Mg4Hf2SiGeN8 [P1] was studied in HSE06@PBE, where its calculated smallest direct gap equals 4.191 eV. Experiment gives CdZn3O4 (alloy, P63mc) a band gap of 2.46 eV (film, near-band-edge luminescence). Within DFT-LDA, CdZn<sub>3</sub>O<sub>4</sub> [Cm] (on the lattice of MgZn3O4) is found to have a calculated smallest direct gap of 0.331 eV. Within DFT (PBEsol), InZnAlO<sub>4</sub> [R3m] is found to have a calculated smallest direct gap of 1.111 eV. Pb<sub>2</sub>SnTiO<sub>6</sub> [P4/mmm] was studied in hybrid DFT (HSE06), where its calculated smallest direct gap equals 3.043 eV. Within LAK, BiScO<sub>3</sub> [P4mm] is found to have a calculated smallest direct gap of 2.672 eV. As measured, LiNbO3 (R3c) has a smallest direct gap of 3.8 eV (single crystal, optical absorption). ilmenite-type LiNbO3 [R-3] was studied in DFT (r2SCAN), where its calculated smallest direct gap equals 4.415 eV. Within GW (G0W0 from PBE), CuPt-ordered GaAlAs<sub>2</sub> (+1.5% uniaxial strain along [0001]) is found to have a calculated smallest direct gap of 1.638 eV. Within PBE+D3, B<sub>6</sub>Sb [R-3m] is found to have a calculated smallest direct gap of 2.504 eV.